Calculated properties

SrNi₂ZrO₆ [P4/mmm], at 12 GPa | WC | density of states within about 0.2 eV of the Fermi energy 0.246 states/eV per atom
Ag₂PdO₂ [Immm] | LAK | mean atomic volume 14.7 A^3/atom [experiment: volume 13.56 Å³/atom (diffraction)]
NiAs-type niobium monosulfide, +3% isotropic strain within the (0001) plane | r2SCAN meta-GGA | minimum optical phonon frequency ω_min at the Γ point (imaginary modes negative) 146.0 cm^-1
CaSe2 [I4/mmm], +3% uniaxial strain along [001] | PET-MAD-S 1.6+D3(BJ) (machine-learned potential) (remark: without LO-TO splitting) | highest phonon wavenumber at q = 0 (without LO–TO splitting) 246 cm^-1
Sr₂CuTeO₆ (strontium copper tellurate) [I4/m] | DFT (PBE) | largest local magnetic moment (spin contribution) 0.586 Bohr magnetons [experiment: ordered moment 0.69 μB (for Cu, at 1.5 K, by neutron diffraction)]
wurtzite boron phosphide | r2SCAN+D3(BJ) | Debye temperature from elastic wave velocities 1107 K [experiment: BP (F-43m): Debye temperature 985 K]
Al4Se3S [P3m1] | PET-OMat-S+D3(BJ) (machine-learned potential) | C11 91.12 GPa | C12 29.63 GPa | C13 9.01 GPa | C33 30.73 GPa | C44 -4.99 GPa
WTe₂ (tungsten telluride), two-dimensional (2D) nanosheet | SCAN | IP 4.82 eV
CaH₁₂O₆I₂ [P321] | AM05 (remark: doubtful) | orientationally averaged effective hole mass (harmonic average) 0.922 m_0
rock-salt ZnO [Fm-3m] | PBE+D3 (remark: doubtful) | orientationally averaged effective hole mass (harmonic average) 0.762 m_0 [experiment: ZnO (wurtzite, P63mc): hole mass 0.59 m_e (single value)]
NiSi (nickel monosilicide) [Pmmn] | MACE-MPA-0 (machine-learned potential) (remark: doubtful: it relaxed to a cell whose proportions differ from the given one's by over 8%) | energy relative to the Pnma phase 50.74 meV/atom
ordered NaTa₀.₅Nb₀.₅O₃ [R-3] | DFT (PBEsol) | mean atomic volume 11.9 A^3/atom